Calculated properties

| crystal | space group | case | theory | volume [Å³ per atom] | observed |
|---|---|---|---|---|---|
| NiPtCo3Fe5 | Amm2 | - | DFT (PBEsol) | 11.3 | - |
| tetragonal TiBaO3 | P4mm | -1.5% equibiaxial strain in (100) | LAK | 13.2 | unstrained TiBaO3 (P4mm): volume 12.85 Å³/atom (diffraction) |